At the PBEsol level, Zr4GaB (P4/mcc) shows an average volume per atom of 17.8 A^3/atom.
In experiments on ZnCN2 (I-42d), the volume is 13.16 Å³/atom (293 K, diffraction). According to r²SCAN, ZnCN2 (R-3m) has an average volume per atom of 10.6 A^3/atom.
According to HSE06, ordered KAl$_{0.5}$Ga$_{0.5}$Se$_{2}$ (C2) (C2 chemical order, 33% hetero-pairs) has an average volume per atom of 31.1 A^3/atom.
At the PBEsol level, the Os-Fe-Ga-Sn compound Os$_{2}$Fe$_{4}$GaSn (Amm2) (under biaxial strain of -1.2% in the (010) plane) shows an average volume per atom of 13.2 A^3/atom.
At the HSE06 level, the Ca-Ni-Al compound Ca$_{4}$Ni$_{4}$Al (C2/m) (under biaxial strain of +0.75% in the (010) plane) shows an average volume per atom of 20.9 A^3/atom.
According to TM, Ba3GaO (Pm-3m) has an average volume per atom of 31.3 A^3/atom.
According to HSE06, Cd2HgZnSe4 (Pm) has an average volume per atom of 27.6 A^3/atom.
At the PBEsol level, the lanthanum platinum arsenide La$_{2}$PtAs$_{2}$ (P6$_{3}$/mmc) (under biaxial strain of +3% in the (0001) plane) shows an average volume per atom of 25.3 A^3/atom.
According to PET-OMat-S (machine-learned potential), the sodium silver gold selenide Na$_{2}$AgAuSe$_{2}$ (P$\bar{6}$m2) has an average volume per atom of 23.7 A^3/atom.
At the r²SCAN level, ordered Hg$_{0.4}$Zn$_{0.6}$S$_{0.2}$Se$_{0.8}$ (R3m) shows an average volume per atom of 24.7 A^3/atom.
According to r²SCAN, ordered Cd$_{0.2}$Hg$_{0.4}$Zn$_{0.4}$S (R3m) (under 8 GPa pressure) has an average volume per atom of 20.9 A^3/atom.
According to vdW-DF-cx, the cobalt antimonide Co$_{3}$Sb (Pm$\bar{3}$m) has an average volume per atom of 12.4 A^3/atom.
At the rev-vdW-DF2 level, AgTlBr2Cl2 (Cm) shows an average volume per atom of 27.3 A^3/atom.
According to MACE-MPA-0 (machine-learned potential), the Ti-Ni-Al compound Ti$_{2}$NiAl$_{3}$ (Cmmm) has an average volume per atom of 14.8 A^3/atom.
According to MACE-MPA-0 (machine-learned potential), the strontium palladium tin phosphide SrPd$_{2}$SnP (I4mm) has an average volume per atom of 21.1 A^3/atom.
When unstrained In2W3O12 (Pbcn) is measured, the volume is 18.38 Å³/atom (diffraction). According to r2SCAN+D3(BJ)+SOC, the indium tungsten oxide In$_{2}$W$_{3}$O$_{12}$ (Pbcn) (under biaxial strain of +1.5% in the (001) plane) has an average volume per atom of 18.7 A^3/atom.
Experimentally, C14H16Ag2N6O8 (P-1) at ambient pressure has a volume of 9.93 Å³/atom (173 K, diffraction). According to rVV10, C$_{14}$H$_{16}$Ag$_{2}$N$_{6}$O$_{8}$ (P$\bar{1}$) (under 2 GPa pressure) has an average volume per atom of 9.1 A^3/atom.
At the PBEsol level, PbSnCdSe3 (Imm2) shows an average volume per atom of 25.8 A^3/atom.
At the r²SCAN level, the nickel silver manganese oxide NiAg$_{2}$Mn$_{2}$O$_{6}$ (R3) (under 6 GPa pressure) shows an average volume per atom of 10.9 A^3/atom.
At the PET-OMAD-S+D3(BJ) (machine-learned potential) level, Zn$_{3}$BeS$_{3}$Se (Cm) shows an average volume per atom of 18.1 A^3/atom.
At the r²SCAN level, the vanadium tungsten oxide V$_{2}$WO$_{8}$ (Cmm2) shows an average volume per atom of 12.8 A^3/atom.
At the r²SCAN level, Co2NiCu (P21/m) (-3% uniaxial strain along [100]) shows an average volume per atom of 10.8 A^3/atom.
According to PBEsol, the Sr-Au-Ga compound SrAu$_{3}$Ga$_{2}$ (P6/mmm) has an average volume per atom of 20.2 A^3/atom.
At the MACE-MPA-0 (machine-learned potential) level, Mn2PtIn (F-43m) shows an average volume per atom of 16.0 A^3/atom.
Experimentally, Y2Si2O7 (P-1) has a volume of 11.89 Å³/atom (diffraction). At the r²SCAN level, alpha-Y$_{2}$Si$_{2}$O$_{7}$ (P$\bar{1}$) shows an average volume per atom of 11.9 A^3/atom.
Experiment gives unstrained Ni3Ta (Pmmn) a volume of 12.22 Å³/atom (diffraction). At the r²SCAN level, orthorhombic Ni$_{3}$Ta (under biaxial strain of -1% in the (001) plane) shows an average volume per atom of 11.9 A^3/atom.
At the revPBE0 level, Al$_{4}$InBAs$_{6}$ (P3m1) shows an average volume per atom of 22.4 A^3/atom.
According to PBEsol, Cs2NaInCl6 (Fm-3m) has an average volume per atom of 28.9 A^3/atom.
At the PBEsol level, Cu2CdGeTe4 (I-42m) (+2.4% biaxial strain in the (001) plane) shows an average volume per atom of 28.3 A^3/atom.
According to r²SCAN, the iron bismuth oxide FeBi$_{2}$O$_{6}$ (Pnnm) (under 5 GPa pressure) has an average volume per atom of 13.6 A^3/atom.
According to PBEsol, Nb$_{2}$SbO$_{7}$F (Cmmm) (under biaxial strain of +3% in the (001) plane) has an average volume per atom of 12.7 A^3/atom.
According to PBEsol, the titanium niobium germanide Ti$_{2}$Nb$_{2}$Ge$_{3}$ (R$\bar{3}$m) has an average volume per atom of 17.5 A^3/atom.